DFT results

| Crystal | Space group | expt. | Method | Remark | Result |
|---|---|---|---|---|---|
| triiron silicide | No. 225 | shear modulus = 88 GPa (experimental value quoted from Rausch and Kayser), Young's modulus = 228 GPa (experimental value quoted from Rausch and Kayser) | r2SCAN meta-GGA | doubtful | shear modulus (Hill average) 48.43 GPa; Young's modulus (Hill average) 133.1 GPa; Poisson's ratio (Hill average) 0.374 |
| HfZrTi2O8 | Cm | - | r2SCAN meta-GGA | - | electron effective mass 0.94 m_e |